trigonal In6P3AsSb2 [P3m1], -0.5% uniaxial strain along [1-100] / hybrid DFT (HSE06) / calculated E_gap 0.00 eV
cubic LaH2, +2% biaxial strain in the (110) plane / HISS / calculated E_gap 0.00 eV; vs experiment: unstrained LaH2 (Fm-3m): band gap 0 eV (a metal, no gap)